HSE06 run on Ge5As2Te8 (P-3m1) finished: calculated minimum direct band gap = 0.36 eV
r²SCAN+U run on O₃TiV (R3̄) finished: calculated minimum direct band gap = 1.24 eV
HSE06 run on BaLa2(Te3O8)(TeO3)2 (C2/c) finished: calculated minimum direct band gap = 4.76 eV
HSE06 run on orthorhombic Bi₂O₅Si (Cmc2₁) finished: calculated minimum direct band gap = 4.02 eV, calculated band-gap energy (incl. SOC) = 3.65 eV
HSE06 run on BrPSr₂ (R3̄m) finished: calculated minimum direct band gap = 2.37 eV, calculated band-gap energy (incl. SOC) = 2.21 eV
HSE06 run on Cl₂Th (P6₃/mmc) finished: calculated minimum direct band gap = 1.40 eV
HSE06 run on Bi₂O₂Te (I4/mmm) finished: calculated minimum direct band gap = 1.66 eV, calculated band-gap energy (incl. SOC) = 0.06 eV
r²SCAN run on Sr2Ca2N3 (C2/m) finished: calculated minimum direct band gap = 0.54 eV
r²SCAN run on β-N₄Si₃ (P6₃/m) finished: calculated minimum direct band gap = 5.21 eV [lab value: N4Si3 (c (cubic), Fd-3m): band gap 4.8 eV]
r²SCANh run on LaMnSbO6 (P312) finished: calculated minimum direct band gap = 4.13 eV, crystal density = 5.80 g/cm^3, energy relative to the most stable decomposition products = -42 meV per atom
HSE06 run on AgGa5Se4S4 (P-42m) finished: calculated minimum direct band gap = 1.83 eV, calculated band-gap energy (incl. SOC) = 1.49 eV
HSE06 run on CaPbTe₂ (P4/mmm) finished: calculated minimum direct band gap = 1.39 eV, calculated band-gap energy (incl. SOC) = 0.35 eV
r²SCAN+U run on Cl₈Li₆Mn (Fm3̄m) finished: calculated minimum direct band gap = 4.56 eV
HSE06 run on CrLa₂O₆ (C2/c) finished: calculated minimum direct band gap = 3.30 eV, calculated band-gap energy (incl. SOC) = 3.29 eV [lab value: band gap 2.39 eV (powder, diffuse reflectance absorption edge)]
HSE06 run on GeHgS (P2₁/m) finished: calculated minimum direct band gap = 1.78 eV, calculated band-gap energy (incl. SOC) = 0.83 eV
HSE06 run on Ca4Sb2Te (I-42d) finished: calculated minimum direct band gap = 2.10 eV, calculated band-gap energy (incl. SOC) = 1.68 eV, crystal density = 4.13 g/cm^3, energy relative to the most stable decomposition products = -16 meV per atom
HSE06 run on Li₅O₄Sc (P2/m) finished: calculated minimum direct band gap = 5.71 eV
HSE06 run on PdSe (P42/mbc) finished: calculated minimum direct band gap = 0.99 eV
HSE06 run on Mg₄SSe₂Te (P4̄m2) finished: calculated minimum direct band gap = 3.05 eV
r²SCANh run on Ba2HfS4 (I4/mmm) finished: calculated minimum direct band gap = 1.87 eV, calculated band-gap energy (incl. SOC) = 1.71 eV, crystal density = 5.00 g/cm^3, energy relative to the most stable decomposition products = -3 meV per atom
HSE06 run on Cd₂Li₃O₆Sb (C2/m) finished: calculated minimum direct band gap = 3.81 eV
HSE06 run on CdCs₂I₄ (Pnma) finished: calculated minimum direct band gap = 3.90 eV, calculated band-gap energy (incl. SOC) = 3.66 eV
HSE06 run on Ga₄P₃Sb (I4̄2m) finished: calculated minimum direct band gap = 1.63 eV, calculated band-gap energy (incl. SOC) = 1.52 eV
r²SCANh run on Cu₂SiTe₃ (Cc) finished: calculated minimum direct band gap = 1.02 eV, calculated band-gap energy (incl. SOC) = 0.77 eV, crystal density = 5.74 g/cm^3, energy relative to the most stable decomposition products = 7 meV per atom [lab value: Cu2SiTe3 (cubic): density 5.47 g/cm³ (possibly tetragonal)]